Task: estimate the LDA+U result for ZnCdSe2 (space group P3m1).
Answer: hole mass (harmonic mean over directions) 0.250 m_e

Task: estimate the PBEsol result for FeMnSSe (space group R3m) (under biaxial strain of +1.2% in the (10-10) plane).
Answer: volume 15 Å³/atom

Task: estimate the PBE0@PBE result for In2Ge2O7 (space group Fd-3m).
Answer: calculated smallest direct gap 3.783 eV
In the lab, In2Ge2O7 (C2/m) shows a band gap of 4.43 eV.

Task: estimate the PET-OMat-S (machine-learned potential) result for rutile HfO2 (under biaxial strain of +3% in the (001) plane).
Answer: energy relative to the unstrained cell 24.37 meV/atom and mean in-plane stress, positive in tension 9.860 GPa

Q: What does PBEsol give for Ba2TiSnO6 (space group P4/mmm) (+1% uniaxial strain parallel to [001])?
A: The energy relative to the unstrained cell is 0.887 meV/atom and the uniaxial stress, positive in tension is 2.339 GPa.

Task: estimate the PBE result for delta-MoN (space group P63mc) (under biaxial strain of +1.5% in the (0001) plane).
Answer: density of states within about 0.4 eV of the Fermi level 0.378 states/eV per atom

Q: What does HSE06@PBE give for SnO2 (space group P63/mmc)?
A: The calculated smallest direct gap is 3.443 eV.
In experiments on SnO2 (P42/mnm), the band gap is 3.6 eV (300 K, optical).

Task: estimate the PBEsol result for CsCl-type AuZn.
Answer: lattice constant a 3.124 Å, density 14.29 g/cm³ and mean distance to the nearest neighbour 2.705 Å
In experiments on it, a = 3.152 Å (CsCl type (B2)).

Task: estimate the PET-OMAD-S (machine-learned potential) result for GeSi11 (space group Pmm2).
Answer: shear modulus (Hill average) 49.52 GPa, Young's modulus (Hill average) 124.6 GPa, Poisson's ratio (Hill average) 0.258, Vickers hardness (empirical estimate) 7.478 GPa, longitudinal speed of sound in a polycrystal 7.630 km/s and transverse speed of sound in a polycrystal 4.356 km/s

Q: What does PBE give for a sheet of Hf3S4Se2 (+1.5% biaxial strain in its plane)?
A: The ionization potential is 6.1 eV.

Task: estimate the PW91 result for NiCu (space group Pmmn) (under biaxial strain of +0.75% in the (001) plane).
Answer: density of states within about 0.2 eV of the Fermi level 0.958 states/eV per atom and mean Fermi velocity 2.324 10⁵ m/s

Task: estimate the PBE result for TaMoCo6 (space group P4/mmm) (at 5 gigapascals).
Answer: density of states within about 0.2 eV of the Fermi level 0.920 states/eV per atom